PBEsol gives Ni1 Pt6 Zn2 (Fmmm, No. 69) a volume per atom of 14.0 A^3/atom.
PBEsol predicts that Al3 Ga1 In2 N12 Sc6 (P-1, No. 2) has a volume per atom of 10.6 A^3/atom.
PBEsol gives Cu2 Ge1 Hg1 Se2 Te2 (Fmm2, No. 42) a volume per atom of 25.3 A^3/atom.
r²SCAN predicts that As3 Mg1 Sb1 Sr4 Zn1 (Cm, No. 8) has a volume per atom of 29.4 A^3/atom.
PBEsol predicts that CaCu3 (R-3m) has a volume per atom of 17.6 A^3/atom.
Experimentally, YZn (Pm-3m) has a volume of 22.56 Å³/atom (diffraction). PET-OMAD-S (machine-learned potential) predicts that B2 YZn (Pm-3m, No. 221) has a volume per atom of 21.8 A^3/atom.
PBEsol predicts that Ti4WMn5 (P4/mmm) has a volume per atom of 12.8 A^3/atom.
Measurements on GeO2 (P3221) find a volume of 13.54 Å³/atom (298 K, diffraction). HSE06 gives α-quartz germanium(IV) oxide (P3221, No. 154) a volume per atom of 14.1 A^3/atom.